DFT results

* C3H6O (space group P2_1/c, no. 14): rVV10 (remark: doubtful) direction-averaged hole mass m_h (harmonic mean) 6.214 m₀
* C13H10N4O5 (space group C2): HSE06+D3(BJ) calculated min. direct gap 2.953 eV
* C7Br9N (space group Fdd2): r²SCAN+D4 calculated min. direct gap 3.187 eV
* BaYAgSe3 (space group Cmcm, no. 63), (001) biaxial strain, ε_∥ = +2%, ε_⊥ = 0: HSE calculated E_g 2.2 eV
* C2H4N2Se2 (space group P2_1/c, no. 14): CAM-B3LYP calculated E_g 5.5 eV
* Fe4Co5 (space group I4/mmm, no. 139): MACE-MPA-0 (machine-learned potential) volume 12 Å³ per atom
* CoPtNi3Al3 (space group P4mm, no. 99): r²SCAN unit-cell parameter a 2.836 Å, unit-cell parameter c 11.80 Å, ρ 8.939 g/cc, average nearest-neighbor distance 2.449 Å
* InAl5As4Bi2 (space group P3m1, no. 156): SOGGA volume 26 Å³ per atom
* FePtNi4 (space group C2/m, no. 12), strained +5.4% in shear between [001] and [010]: r²SCAN magnetic moment 1.0 μB per atom
* GaSeS (space group Pmna, no. 53): PET-MAD-S 1.6 (machine-learned potential) lowest zone-center optical phonon frequency (negative if imaginary) 50.53 cm⁻¹
* Zr4RuRh (space group P4/mmm, no. 123): r²SCAN ΔH_f -0.5 eV atom⁻¹
* C5H8O3 (space group C2/c, no. 15): r²SCAN+D3(BJ) volume 8 Å³ per atom; vs measured: volume = 8.71 Å³/atom (100 K, diffraction)
* Cs4MgAs2 (space group R-3m, no. 166): HSE ρ 3.396 g/cc, average nearest-neighbor distance 3.177 Å, unit-cell parameter a 6.402 Å, unit-cell parameter c 29.17 Å, average Mg-site bond length (2 nearest neighbors) 2.460 Å
* YTiPt2 (space group P4/mmm, no. 123), constrained to the YHfPt2 lattice: PBEsol+DMFT long-time d-shell moment in the paramagnet (maximum over sites) 0.142 μB, largest instantaneous d-shell moment m_inst 1.572 μB, quasi-particle mass in units of the bare band mass 1.078
* TiAlO3 (space group R-3, no. 148), +1% isotropic strain within the (0001) plane: r²SCAN magnetic moment 0.2 μB per atom
* Nb3ZnIn2 (space group P4/mmm, no. 123), pressure: 3 GPa: r²SCAN (remark: doubtful) density of states N(E) averaged over approximately E_F ± 0.2 eV 0.389 states/eV per atom
* AlGa2 (space group I4/mmm, no. 139): r²SCAN+SOC calculated E_g 0.0 eV
* MgZnAl4O8 (space group Amm2, no. 38): HSE calculated E_g 6.0 eV
* K2BaIrO4 (space group I-4m2, no. 119), (001) biaxial strain, ε_∥ = +2%, ε_⊥ = 0: r²SCAN magnetic moment 0.0 μB per atom
* rhombohedral BN, strained +1.5% in shear between [1-100] and [11-20]: LDA m_e* 0.49 m₀
* C4H5BrClN3 (space group P-1), +4.5% biaxial strain in the (001) plane, other dimensions held: HISS m_e* 3.57 m₀
* Mo8Cr (space group I4/mmm), -2% biaxial strain in the (001) plane: HSE12s calculated E_g 0.0 eV
* Ta3Ag (space group Pm-3n, no. 223): vdW-DF-cx density of states N(E) averaged over approximately E_F ± 0.2 eV 1.430 states/eV per atom
* Cd4PbTe5 (space group R-3m): HISS (remark: doubtful) density of states N(E) averaged over approximately E_F ± 0.2 eV 0.120 states/eV per atom
* Ru6CoNi3 (space group P4mm, no. 99): SOGGA density of states N(E) averaged over approximately E_F ± 0.2 eV 1.359 states/eV per atom, DOS spin polarization near E_F -5.31 %, highest spin magnetic moment among all atomic sites 0.800 μB
* rutile-type CuF2 (space group P4_2/mnm, no. 136): GGA-PBEsol volume 11 Å³ per atom; vs measured: CuF2 (P21/c): volume = 11.45 Å³/atom (diffraction)
* SrMnNiGa2 (space group C2): GGA-PBEsol volume 18 Å³ per atom
* Cd2NF (space group Fd-3m, no. 227), constrained to the Ca2NF lattice: GGA-PBEsol density of states N(E) averaged over approximately E_F ± 0.4 eV 0.274 states/eV per atom
* C5N4 (space group R3c): HSE06+D3 volume 15 Å³ per atom
* Zn2Si2P3Sb (space group C2, no. 5): GGA-PBEsol K_0 81 GPa
* WRu6Ti5 (space group Cmmm, no. 65): r²SCAN volume 14 Å³ per atom
* Tl2ZnF4 (space group I4/mmm, no. 139): HSE volume 18 Å³ per atom